Experiment gives TlTe (I4/mcm) a formation enthalpy of -45 kJ/mol (at 298 K, by electromotive force measurements). Calculations on TlTe [I4/mcm] with r²SCAN yield a formation energy of -0.29 eV per atom.

Calculations on Co3 F12 Mn1 [P-1] with a test of r2SCAN+U's magnetic order (no splitting calculated) yield a mean altermagnetic splitting in HSE06 of 0.000 eV.

Measurements on MgTe (P63mc) find a band gap of 3.49 eV (β, wurtzite, direct). Calculations on wurtzite MgTe with HSE yield a calculated band gap of 3.37 eV.

With r2SCANh, we obtain for NaLa2TaO6 [R-3] a net magnetic moment of 0.00 μB per atom.

With r2SCAN+rVV10, we obtain for Pa2ZrO6S [P-3m1] a calculated band gap of 2.41 eV.

Calculations on Ba1 Fe8 La1 [P4/mmm] with r²SCAN yield a density of 6.76 g/cm³, an energy above competing phases of 432 meV/atom, a cohesive energy of 3.90 eV/atom and a states at Fermi level of 0.71 per eV per atom.

With r2SCAN+rVV10, we obtain for CsKCl2 [I41/amd] a net magnetic moment of 0.00 μB per atom.

Calculations on Co1 Mn1 S2 [R3m] (element: Co) with r2SCAN+U+V (U and V by linear response) yield a largest moment of an atom by r2SCAN+U+V of 4.31 μB.

Calculations on LiVF3 [P21/c] with r2SCAN+rVV10 yield a density of 3.73 g/cm³, an energy above competing phases of 43 meV/atom and a cohesive energy of 4.91 eV/atom.

As measured, Fe1 Na3 O8 P2 (C2/c) has a saturation moment per atom of 0.375 μB (powder, in a saturating field, 1.4 K, pulsed-field magnetisation to 50 T). Calculations on Fe1 Na3 O8 P2 [C2/m] with r²SCAN yield a largest atomic moment of 3.97 μB, a magnetisation of 0.00 T and a lead of parallel spins over the best other order of -10 meV per magnetic atom.

With r2SCAN+U, we obtain for Ba1 Fe4 O8 Ra1 [P-4] a net magnetic moment of 0.00 μB per atom.

In the lab, C1 O3 Tl2 (C2/m) shows a density of 7.11 g/cm³ (monoclinic, 298 K). With r²SCAN, we obtain for C1 O3 Tl2 [C2/m] a density of 7.15 g/cm³, an energy above competing phases of -212 meV/atom and a cohesive energy of 4.61 eV/atom.